First-principles data

crystal  symmetry  system  method  remark  result  observed
AgCu₁₉  P1̄  neutral Cu vacancy defect (site 3 of 10), Ag-rich environment, 40 atoms per supercell  r²SCAN+SOC  doubtful: it includes the strain energy of another functional's geometry  formation energy E_f 1.2 eV  -
Mg₂La₃B  P2/m  -  DFT-PBEsol  -  cell length a 5.480 angstrom; cell parameter along the b axis 3.471 angstrom; c-axis length 9.145 angstrom; ρ_calc 4.761 g/cc; ⟨d_NN⟩ 2.865 angstrom; average distance between B and its 6 nearest neighbours 2.694 angstrom  -
IrPdNi₂Si₂  P4mm  Ge substitutional on Si (next to 1 Ir, 4 Ni and 4 Pd), 1 out of 8  r²SCAN+SOC  -  mean density of states in a window of roughly ±0.4 eV centred on E_F 0.399 states/eV per atom  -
zinc-blende MgTe  -  Si substitutional on Te, 1 out of 16  DFT-r2SCAN  -  total spin moment per cell 2 μB  -
Cu2ZnSnS4  I-4  Fe substituting for Zn, 1 in 4  DFT-r2SCAN  -  total spin moment per cell 4 μB; maximum local spin moment 3.317 μB  -
FeRu₃Al₁₂  Amm2  -  DFT-PBEsol  -  E_f -0.4 eV/atom  -
SrMgAu₂Ge₂(112̄0) slab  P3̄m1  11.1 Å thick  r²SCAN+SOC  -  electron work function 3.9 eV  -
Mg₄IrCu  P4/mmm  neutral antisite Cu on the Mg sublattice (13-fold site), 24-atom supercell, referenced to the pure elements  r²SCAN+SOC  -  formation energy E_f 0.9 eV  -
Ru₆GeSi₅  Pmmm  Mn substitutional on Ru (14-fold site), 1 out of 12  DFT-r2SCAN  -  cell length a 2.916 angstrom; cell parameter along the b axis 5.839 angstrom; c-axis length 8.759 angstrom; mean dopant–neighbour distance over the 14 closest atoms 2.667 angstrom; relative change in volume per atom -1.126 %  -
ordered GeTe₀.₇₅Se₀.₂₅  Pm3̄m  -  DFT (LDA)  -  calculated electronic band gap 0.0 eV  -
Nb₄IrPd₃Si₄  Pm  -  DFT-r2SCAN  -  cell length a 6.448 angstrom; cell parameter along the b axis 3.773 angstrom; c-axis length 7.392 angstrom  -
Sr₂Rh₂Ga₃  C2/m  Ir substitutional on Rh, 1 out of 8  DFT-r2SCAN  doubtful: the cells may differ in a second way, such as a distortion that only some of them made, so their differences needn't come from the stated change  cell length a 11.13 angstrom; cell parameter along the b axis 3.975 angstrom; c-axis length 7.674 angstrom  -
Ta₂Nb₃C₂N₃  P3m1  neutral N vacancy defect (site 2 of 3), 40-atom simulation cell  r²SCAN+SOC  -  mean density of states in a window of roughly ±0.4 eV centred on E_F 0.411 states/eV per atom  -
Ni₆Sb  P4/mmm  Cu substitutional on Ni (site 2 of 3), 1 out of 24  DFT-r2SCAN  -  cell length a 3.500 angstrom; c-axis length 7.216 angstrom; mean dopant–neighbour distance over the 12 closest atoms 2.477 angstrom; relative change in volume per atom 0.106 %  -
SrSnGeO₅  C2/c  neutral interstitial H atom, 32-atom simulation cell  DFT-HSE06  -  calculated largest gap near E_F 4.004 eV; calculated energy of the lowest unoccupied state relative to the highest occupied state 0.000 eV  -
Li₂BeSn  F4̄3m  -  DFT (LDA)  -  V/N 14 Å3/atom  -
Gd2Ge2O7  C2/m  (110) surface, 16.6 Å film  DFT-HSE06  -  ionization energy 7.4 eV  -
NaP(001) slab  P2₁2₁2₁  5.0 Å thick  DFT (LDA)  -  ionization energy 3.0 eV  -
Sc₄Pt₂AuAg  R3̄m  -  DFT-HSE06  doubtful: it includes the strain energy of another functional's geometry  E_f -1.0 eV/atom  -
L12 Ni₃Fe  Pm3̄m  -  rMS-RPBEl  -  mean density of states in a window of roughly ±0.4 eV centred on E_F 0.702 states/eV per atom; spin polarisation near the Fermi level -59.16 %; maximum local spin moment 3.065 μB  ordered moment = 2.75 μB (for Fe, neutron diffraction)
RbMoCl₆  R3̄m  -  DFT-r2SCAN  -  maximum local spin moment 0.870 μB  -
Al₃PAs₂  P6₃mc  Ge substitutional on As (site 1 of 2), 1 out of 16  DFT-HSE06  doubtful  total spin moment per cell 0.000 μB; maximum local spin moment 0.000 μB  -
MnAlGe  I4mm  -  DFT-r2SCAN  -  compression modulus 169 GPa  -
SrPb₂O₂Cl₂  C2/m  -  M06-SX  -  calculated largest gap near E_F 3.583 eV; calculated energy of the lowest unoccupied state relative to the highest occupied state 3.583 eV  -